As measured, unstrained Ni2B (I4/mcm) has a band gap of 0 eV (metallic, no gap). With rev-vdW-DF2, we obtain for Ni₂B (dinickel boride) (I4/mcm) ((001)-plane biaxial strain: +2%) a computed E_g of 0.0 eV.
With r²SCAN, we obtain for Pd₄Zn₂AgSn (P4/mmm) a calculated density of 10.50 g/cm3, an average nearest-neighbor distance of 2.717 Å, a cell length a of 4.569 Å, a unit-cell parameter c of 5.934 Å and an average distance from the Ag site to its 8 nearest neighbors of 2.738 Å.
Calculations on Y₃Au₂CuAl₃ (P-62m) with GGA-PBEsol yield a wavenumber of the lowest-lying optical phonon at the Brillouin zone centre (negative if imaginary) of 84.15 cm-1, a basal-plane resistivity due to electron-phonon scattering at 300 K of 45.40 micro-ohm cm, a phonon contribution to the c-axis resistivity at 300 K of 14.52 micro-ohm cm, a λ_ep of 0.265 and an electronic mean free path at T = 300 K of 7.851 nm.
In the lab, ZnS (F-43m) shows a highest zone-centre phonon of 278 cm⁻¹ (at 16 K, by Raman scattering). With HSE, we obtain for rock-salt zinc(II) sulfide (remark: without LO-TO splitting) a highest phonon wavenumber at q = 0 (without LO–TO splitting) of 74 cm-1.